[DFT (PBE)] IrPd (110) in P4/mmm, d_slab = 5.8 Å: density of states within about 0.2 eV of the Fermi energy = 1.702 states/eV per atom
[DFT-LDA] HfW (110) in Pm-3m, d_slab = 7.0 Å: density of states within about 0.2 eV of the Fermi energy = 1.330 states/eV per atom
[DFT-LDA] Hf2VSe6 in C2/m: density of states within about 0.2 eV of the Fermi energy = 0.554 states/eV per atom, degree of spin polarisation around E_F = 68.35 %, largest local magnetic moment (spin contribution) = 1.028 μ_B
[DFT (PBE)] LiNiCdIn (110) in F-43m, d_slab = 9.0 Å: density of states within about 0.2 eV of the Fermi energy = 0.436 states/eV per atom
[PBE+D3(BJ)] 3R-tantalum carbosulfide: density of states within about 0.2 eV of the Fermi energy = 0.264 states/eV per atom
[vdW-DF-C09] MnCo3 in Pm-3m (remark: doubtful): density of states within about 0.2 eV of the Fermi energy = 1.922 states/eV per atom, average v_F = 2.192 10⁵ m/s
[DFT (PBEsol)] TiRhCoAl in P4mm, (110) surface, 8.5 Å film (remark: doubtful): density of states within about 0.2 eV of the Fermi energy = 0.351 states/eV per atom
[DFT (PBE)] rock-salt aluminium arsenide: density of states within about 0.2 eV of the Fermi energy = 0.420 states/eV per atom, average v_F = 7.425 10⁵ m/s
[DFT (PBEsol)] Heusler TiFe2Sn (110), d_slab = 8.4 Å (remark: doubtful): density of states within about 0.2 eV of the Fermi energy = 1.114 states/eV per atom
[DFT (PBEsol)] Ti2HfCN2 in Imm2: density of states within about 0.2 eV of the Fermi energy = 0.359 states/eV per atom
[DFT-LDA] tetrataenite (NiFe): density of states within about 0.2 eV of the Fermi energy = 0.670 states/eV per atom, average v_F = 4.193 10⁵ m/s, degree of spin polarisation around E_F = -12.71 %, largest local magnetic moment (spin contribution) = 2.338 μ_B [expt.: NiFe (alloy, Fm-3m): ordered moment 2.6 μB (for Fe, neutron diffuse scattering)]
[RPBE] CoPtSi2 in P21, (001) surface, 4.7 Å film (remark: doubtful): density of states within about 0.2 eV of the Fermi energy = 0.535 states/eV per atom
[DFT (PBE)] SmPtSi3 (100) in I4mm, d_slab = 4.3 Å: density of states within about 0.2 eV of the Fermi energy = 1.801 states/eV per atom, degree of spin polarisation around E_F = 72.61 %, largest local magnetic moment (spin contribution) = 5.428 μ_B
[rev-vdW-DF2] 1T-titanium(IV) selenide: density of states within about 0.2 eV of the Fermi energy = 0.336 states/eV per atom, average v_F = 3.750 10⁵ m/s
[r2SCAN+D4] LiIn (110) in Pm-3m, d_slab = 18.9 Å: density of states within about 0.2 eV of the Fermi energy = 0.311 states/eV per atom
[DFT (PBEsol)] CoNi2 in P-3m1: density of states within about 0.2 eV of the Fermi energy = 1.185 states/eV per atom, average v_F = 3.086 10⁵ m/s, degree of spin polarisation around E_F = -73.54 %, largest local magnetic moment (spin contribution) = 1.667 μ_B
[DFT (PBEsol)] nickel monohydride, film, in (001) orientation,, about 11 Å thick, with lithium in place of the outermost nickel: density of states within about 0.2 eV of the Fermi energy = 0.367 states/eV per atom
[DFT-LDA] AuInAsCl in Pmn2_1 (remark: doubtful): density of states within about 0.2 eV of the Fermi energy = 0.154 states/eV per atom
[r2SCAN meta-GGA] HfVSe4 (001) in P2_1/c, d_slab = 11.9 Å: density of states within about 0.2 eV of the Fermi energy = 0.384 states/eV per atom, degree of spin polarisation around E_F = 88.15 %, largest local magnetic moment (spin contribution) = 1.639 μ_B
[rev-vdW-DF2] Mg2ZnPd (110) in Fm-3m, d_slab = 4.6 Å: density of states within about 0.2 eV of the Fermi energy = 0.522 states/eV per atom
[DFT (PBEsol)] Nb5Sb4 (001) in I4/m, d_slab = 5.4 Å: density of states within about 0.2 eV of the Fermi energy = 0.782 states/eV per atom
[WC] epsilon-Ti2N in P42/mnm: density of states within about 0.2 eV of the Fermi energy = 0.500 states/eV per atom
[r2SCAN meta-GGA] rock-salt hafnium mononitride: density of states within about 0.2 eV of the Fermi energy = 0.293 states/eV per atom, average v_F = 11.22 10⁵ m/s
[r2SCAN meta-GGA] AgCu in P4/nmm, (001) surface, 7.2 Å film: density of states within about 0.2 eV of the Fermi energy = 0.281 states/eV per atom